compound & symmetry & system & expt. & method & remark & result \\
\hline
Ga2AlSb3 & C222, #21 & - & - & DFT-HSE06 & - & computed smallest direct gap 1.095 eV \\
RbAcTe2 & P6_3/mmc, #194 & - & - & DFT-r2SCAN & - & volume 44.1 Å³/atom \\
GeSiC2 & P-4m2, #115 & +1.2% biaxial strain in the (001) plane & - & PET-OMAD-S (machine-learned potential) & - & energy relative to the unstrained cell 3.632 meV/atom; mean in-plane stress, positive in tension 4.296 GPa \\
BAs & R-3m, #166 & - & BAs (zinc blende, F-43m): smallest direct gap 4.12 eV (300 K, spectroscopic ellipsometry) & QSGW & - & computed smallest direct gap 3.003 eV \\
HfPtPdCu & I-4m2 & - & - & BEEF-vdW & - & density of states within about 0.2 eV of the Fermi level 0.391 states/eV per atom; mean Fermi velocity 5.298 10⁵ m/s \\
Ag2HgGeTe4 & I-42m, #121 & +0.5% biaxial strain in the (100) plane & - & PET-OMat-S+D3(BJ) (machine-learned potential) & - & volume 31.8 Å³/atom \\
Fe3Si & Fm-3m & - & band gap 0 eV (metallic, no gap) & DFT-PBEsol & - & computed band gap 0.00 eV \\
In2GaN2As & P3m1, #156 & - & - & DFT-r2SCAN & - & volume 17.8 Å³/atom \\
Au2SnBr6 & R-3 & at 4 GPa & - & optB88-vdW & - & computed band gap 0.00 eV \\
WAlSeS3 & Amm2, #38 & - & - & SevenNet-l3i5 (machine-learned potential) & - & formation energy -0.45 eV/atom \\
RbTlPb2Cl6 & R3, #146 & on the lattice of KTlPb2Cl6 & - & DFT-HSE06 & - & mean distance to the nearest neighbour 2.944 Å; mean distance from the Rb site to its 6 nearest neighbours 3.341 Å \\
ZrW2Si6 & C222, #21 & - & - & PET-MAD-S 1.6 (machine-learned potential) & without LO-TO splitting & highest zone-center phonon 432 cm-1 \\